First-principles data

| Formula | Space group | Case | Theory | Remark | Result | observed |
|---|---|---|---|---|---|---|
| Mo2SnN | R3m | - | DFT-PBEsol | - | formation energy per atom -0.12 eV/atom | - |
| GaB4P5 | R3m | - | DFT-r2SCAN | without LO-TO splitting | maximum zone-center phonon frequency (no LO-TO splitting) 791 cm^-1 | - |
| Zn3S2Se | P3m1 | - | PBE0@PBE | - | calculated minimum direct band gap 3.421 eV | - |
| MgHgGe2P4 | I-4 | - | DFT-r2SCAN | - | formation energy per atom -0.21 eV/atom | - |
| α-Ti | P63/mmc | - | EAM (force field) | - | cell volume per atom 17.9 Å³/atom | volume 17.66 Å³/atom (diffraction) |
| Li2CdSiS3Te | Cm | - | PET-MAD-S 1.6 (machine-learned potential) | - | elastic-constant Debye temperature TD 272.0 K | - |
| YBiO4 | P2/c | - | DFT-PBEsol | - | reciprocal of the direction-averaged inverse hole effective mass 2.198 m_e; Voigt–Reuss–Hill shear modulus 45.97 GPa; Young's modulus (Voigt–Reuss–Hill average) 123.6 GPa; isotropic Poisson ratio (VRH) 0.344; isotropic aggregate VP 5.013 km s⁻¹ | - |
| NiPtPd8Bi2 | C2/m | at 4.5 GPa | r²SCAN+SOC | - | density of electronic states g(E) within roughly 0.4 eV on either side of the Fermi level 0.798 states/eV per atom | - |